Within PET-OMat-S (machine-learned potential), ScTe (No. 194) (at 3 GPa) is found to have a volume of 24.5 Å³/atom. Measurements on ScTe (P63/mmc) at ambient pressure find a volume of 24.71 Å³/atom (293 K, diffraction).
Within AM05+SOC, β-TeO3 is found to have a volume of 11.8 Å³/atom. In the lab, TeO3 (R-3c) shows a volume of 11.35 Å³/atom (diffraction).
RbAsS2 (Cc) (-1% biaxial strain in the (010) plane) was studied in DFT (LDA), where its volume equals 28.6 Å³/atom.
Within Stillinger-Weber (force field), HgTe (No. 136) ((001) plane strained biaxially by +1%) is found to have a volume of 36.7 Å³/atom. Experiment gives unstrained HgTe (F-43m) a volume of 33.70 Å³/atom (diffraction).
Bi2S2Te (No. 12) was studied in PET-OMat-S+D3(BJ) (machine-learned potential), where its volume equals 28.0 Å³/atom.
Within PBEsol+D3(BJ), Li2SrSe2 (No. 164) is found to have a volume of 21.6 Å³/atom.
Within DFT (r2SCAN), MnOsAl (No. 129) is found to have a volume of 12.5 Å³/atom.
Ag2ZnSiO4 (Pc) (-1.5% biaxial strain in the (001) plane) was studied in DFT (r2SCAN), where its volume equals 12.8 Å³/atom. In the lab, unstrained Ag2ZnSiO4 (Pc) shows a volume of 12.98 Å³/atom (diffraction).